Computed values

Task: estimate the DFT-PBEsol result for ordered Al0.5Ga0.5SbO4 (P2).
Answer: transverse speed of sound in a polycrystal 4.111 km/s and elastic Debye temperature 625.4 K

Task: estimate the PET-MAD-S 1.6+D3(BJ) (machine-learned potential) result for AlGa3Se4Te2 (Cm).
Answer: lowest optical phonon at the zone centre (negative if imaginary) 47.70 cm⁻¹

Task: estimate the DFT-PBEsol result for TiFeCoSi (F-43m) (-0.75% biaxial strain in the (001) plane).
Answer: lowest optical phonon at the zone centre (negative if imaginary) 235.2 cm⁻¹

Q: What does HSEsol give for GaPd2La (P63/mmc)?
A: The volume is 20 Å³/atom.

Q: What does DFT-PBEsol give for cesium auride (Fm-3m)?
A: The volume is 45 Å³/atom.
Measurements on CsAu (Pm-3m) find a volume of 38.71 Å³/atom (diffraction).

Q: What does GFN1-xTB (tight binding) give for Pt2ZrSSe5 (P3m1) (remark: doubtful: it relaxed to a cell whose proportions differ from the given one's by over 8%; without LO-TO splitting)?
A: The top optical phonon is 262 cm-1.

Task: estimate the DFT-PBEsol result for sodium tetraselenophosphate (Pmn21).
Answer: computed smallest direct gap 1.852 eV

Task: estimate the GW (G₀W₀@HSE06) result for ordered In0.25Ga0.75P (P-43m) (in the InGa3As4 lattice).
Answer: computed smallest direct gap 1.520 eV

Task: estimate the N12 result for AgY2Ga (Fm-3m).
Answer: volume 23 Å³/atom

Q: What does DFT-HSE06 give for CaAl2Se4 (I-42m)?
A: The computed smallest direct gap is 2.958 eV.

Task: estimate the r²SCANh result for magnesium boron nitride (P4/mmm).
Answer: volume 11 Å³/atom
In the lab, Mg3BN3 (P63/mmc) shows a volume of 12.46 Å³/atom (diffraction).

Q: What does PBEsol+DMFT give for ordered CrTe1.25Se0.75 (R3)?
A: The largest lasting moment of a d shell in the paramagnet is 3.662 μB and the largest instantaneous moment of a d shell is 3.852 μB.